DFT results

Within MACE-MPA-0 (machine-learned potential), rutile manganese dioxide (-1% uniaxial strain along [001]) is found to have a volume per atom of 10 Å^3/atom. In experiments on unstrained MnO2 (P42/mnm), the volume is 9.24 Å³/atom (diffraction).
Within PBEsol+SOC, SnGe3 [P-4m2] is found to have a volume per atom of 26 Å^3/atom.
Within r2SCAN, W₄N₃ [I4/mmm] (at 8 GPa) is found to have a volume per atom of 11 Å^3/atom.
Ge15Si [P3m1] (-2.4% biaxial strain in the (0001) plane) was studied in PBE, where its volume per atom equals 23 Å^3/atom.
Within rev-vdW-DF2, Ge₄SSe₃ [P2₁] (-2.4% uniaxial strain along [010]) is found to have a volume per atom of 23 Å^3/atom.
Cd₄NSbBr₂ [I4̄m2] was studied in PBE+D3, where its volume per atom equals 24 Å^3/atom.
Within PBE+SOC, CuIn [R-3m] is found to have a volume per atom of 19 Å^3/atom.
CdHgSe2 [P-4m2] (+0.5% biaxial strain in the (001) plane) was studied in PBE, where its volume per atom equals 30 Å^3/atom.